Simulation summary

Ti4SiB7 (Pmmm)
functional: r²SCAN
remark: the magnetic order is undecided
net magnetization: 0.0 μB per atom

BaLaAlO4 (Pnma)
functional: HSE06
net magnetization: 0.0 μB per atom

La2Ir2O7 (Imma), (001) surface
functional: r²SCAN
surface energy γ: 1.3 J m⁻²

K2Ba (P63/mmc)
functional: r²SCAN+rVV10
atomic volume: 71 Å³ per atom

RbBeP (P4/nmm)
functional: a learned potential, on slabs that it relaxed and DFT didn't
area-weighted surface energy of the Wulff shape (MLIP-relaxed slabs, no DFT relaxation): 0.16 J m⁻²
Wulff area fraction of the main facet family from slabs relaxed with a machine-learning potential but not with DFT: 60 %
flatness of the equilibrium crystal shape from slabs relaxed with a machine-learning potential rather than DFT: 3.74
equilibrium morphology elongation (slabs optimised with an ML potential, not with DFT): 1
Wulff shape sphericity (MLIP-relaxed slabs, no DFT relaxation): 0.70

Mg7NiO8 (P4/mmm)
functional: r²SCAN+U
equilibrium crystal shape (ECS) elongation: 1
flatness of the Wulff construction: 1.03
area fraction of the dominant facet family in the Wulff shape: 66 %
weighted surface energy of the Wulff shape: 1.09 J m⁻²
formation energy E_f of 5 nm NPs: -2.732 eV per atom
sphericity (Wulff construction): 0.81

Sr3SiO5 (P4/ncc)
functional: an estimate of Ce³⁺'s light (PBEsol ΔSCF and a learned potential's force constants)
estimated Stokes shift of the Ce³⁺ emission: 0.29 eV
estimated PL linewidth of each Ce(III) doublet component at T = 300 K: 218 meV

NaTaN2 (R-3m), (10-14) surface
functional: r²SCAN
ionization potential: 4.2 eV

Fe4Sb5Te3 (P1), (11-1)-oriented surface
functional: r²SCAN
surface energy γ: 0.8 J m⁻²

Tl2Mg5Te8 (I-4m2)
functional: r²SCAN+rVV10
bulk modulus B: 30 GPa

Sc2SeS2 (Immm)
functional: r²SCAN
E_f: -2.1 eV per atom

B2AsP (Cmmm)
functional: r²SCAN+rVV10
atomic volume: 13 Å³ per atom